formula  space group  system  measured  theory  remark  result
SrH2S2  P-3m1  two-dimensional (2D) nanosheet, 2 layers thick  -  HSEsol  -  theoretical minimum vertical band gap 4.771 eV; hole effective mass mh* harmonically averaged over directions 0.794 m₀
TaMoS4  R3m  point defect Sb_Ta, 1 in every 4 substituted  -  HSE12s  doubtful  DOS near EF (about ±0.4 eV) 0.182 states/eV per atom
NiMoF6  R-3  neutral point defect Mo_Ni, simulation box of 32 atoms  -  TASK  -  theoretical largest gap near EF 1.298 eV; theoretical energy gap between occupied and unoccupied states 0.000 eV
BaSr2Zn  P4/mmm  -  -  MACE-MPA-0 (machine-learned potential)  -  shear modulus (VRH average) 10.35 GPa; VRH Young's modulus 25.97 GPa; elastic modulus C11 39.93 GPa; elastic modulus C12 4.72 GPa; elastic modulus C13 10.84 GPa; elastic modulus C33 27.14 GPa
CrGe2 (0 0 1)  Pnma  16.3 Å thick layer  -  LDA  -  net magnetic moment μ 0.2 μB per atom
Pt4AuCu  P4/mmm  -  -  PET-OMat-S (machine-learned potential)  -  V/N 15 Å³/atom
SrCuNiF6 (1 0 0)  C2  8.1 Å thick layer  -  r²SCAN  -  valence band maximum below the vacuum level 6.6 eV
AuGa2  I4/mmm  at a (001) biaxial strain of -1%  -  PBEsol  -  DOS near EF (about ±0.4 eV) 0.287 states/eV per atom
CsRbNa2Se2  P4mm  neutral point defect Na_Rb, simulation box of 24 atoms  -  r²SCAN0  -  theoretical largest gap near EF 3.676 eV; theoretical energy gap between occupied and unoccupied states 3.676 eV
Y2ZrPd9  P4/mmm  point defect Pt_Pd (site 4 of 4), 1 in every 18 substituted  -  r²SCAN  -  substitution energy -0.4 eV
C40 chromium disilicide  P6222  point defect Y_Cr, 1 in every 9 substituted  -  PBEsol  doubtful: the moment doesn't fit the electron count, so bands are partly filled on this k-mesh  net spin magnetization integrated over the cell 0.777 Bohr magnetons; largest local magnetic moment (spin contribution) 0.146 Bohr magnetons
cobalt phosphoselenide (CoPSe)  P213  (0 0 1) face, 11.0 Å thick layer  -  HSEsol  -  valence band maximum below the vacuum level 5.6 eV
RbTlI2 (10-10)  R-3m  8.7 Å thick layer  -  PBEsol  -  theoretical E_gap 2.4 eV
TiMoC2  R-3m  point defect Pb_Mo, 1 in every 7 substituted  -  LDA (VWN)  -  DOS near EF (about ±0.4 eV) 0.345 states/eV per atom
KTlCl2  R3m  point defect Ba_K, 1 in every 7 substituted  -  PBEsol  -  substitution energy -0.6 eV
PbSn2CdTe4  Pmmm  -  -  SG4  -  theoretical E_gap 0.0 eV
Sr5Ga2 (1 0 0)  C2/c  9.0 Å thick layer  -  BEEF-vdW  doubtful: it includes the strain energy of another functional's geometry  E_surf 0.4 J/m²
GdCu2O4  I41/a  neutral point defect V_Gd, 28-atom supercell, elemental reference states  -  PET-OMat-S (machine-learned potential)  -  ΔEf 10.0 eV
Ru3CoNiAl5 (1 1 0)  P4mm  8.3 Å thick layer  -  PBEsol  -  DOS near EF (about ±0.2 eV) 0.821 states/eV per atom
anticotunnite dimagnesium silicide (0 0 1)  -  12.0 Å thick layer  -  optB86b-vdW  -  DOS near EF (about ±0.2 eV) 0.202 states/eV per atom
ordered Ta0.5Nb0.5W3 (1 0 0)  Imm2  7.9 Å thick layer  -  vdW-DF2  doubtful: it includes the strain energy of another functional's geometry  E_surf 3.3 J/m²
AgP2VS6  -  Zn substituting for P in a sheet, 1 in 4  -  N12-SX  not the ground state; doubtful  valence band maximum below the vacuum level 6.3 eV
CaZn2Al2  I4/mmm  -  -  HISS  -  DOS near EF (about ±0.2 eV) 0.291 states/eV per atom
SrCaTi2O6  I-42m  (100) surface, 8.1 Å film  -  BEEF-vdW  -  valence band maximum below the vacuum level 6.4 eV
NiC4N2H8O4  C2/m  -  a = 7.571, b = 8.345, c = 5.397 Å (293 K, X-ray diffraction, on the paper's own axes)  r²SCAN+rVV10  -  lattice parameter a 7.515 Å; lattice parameter b 8.232 Å; c-axis lattice parameter 5.370 Å; D_calc 2.192 g/cm^3; mean nearest-neighbour distance 1.172 Å; cell angle beta (conventional cell) 109.4 degrees
AgMnTiS4  Imma  point defect Pt_Ag, 1 in every 4 substituted  -  PBEsol+DMFT  -  largest local d moment surviving at long times in the paramagnet 3.264 Bohr magnetons; largest unscreened (instantaneous) d-shell local moment 3.494 Bohr magnetons
NbMo2Se4Te2  -  point defect W_Mo (next to 6 Se) in a sheet, 1 in every 6 substituted  -  AM05  doubtful: the cells may differ in a second way, such as a distortion that only some of them made, so their differences needn't come from the stated change  DOS near EF (about ±0.4 eV) 0.564 states/eV per atom
V3Mo5N8  P-6m2  In substituting for Mo (site 1 of 3), 20% In  -  LDA  -  DOS near EF (about ±0.4 eV) 0.485 states/eV per atom; spin polarization ratio near the Fermi energy 5.54 %; net spin magnetization integrated over the cell 0.665 Bohr magnetons; largest local magnetic moment (spin contribution) 0.513 Bohr magnetons
dizirconium silicide (Zr2Si)  I4/mcm  point defect Rh_Zr, 1 in every 16 substituted  -  PBEsol  -  substitution energy 0.7 eV
Ti2MoC2Si  P3m1  neutral Si vacancy (12-fold site), 48-atom cell, from the pure elements  -  PET-OMat-S (machine-learned potential)  -  ΔEf 1.6 eV
CaLaPdAg  Pm  -  -  MS0  -  DOS near EF (about ±0.4 eV) 0.661 states/eV per atom
ordered In0.375Ga0.625N  Pm  neutral point defect V_In (site 2 of 3), simulation box of 32 atoms  -  r²SCAN  -  theoretical largest gap near EF 0.390 eV; theoretical energy gap between occupied and unoccupied states 0.390 eV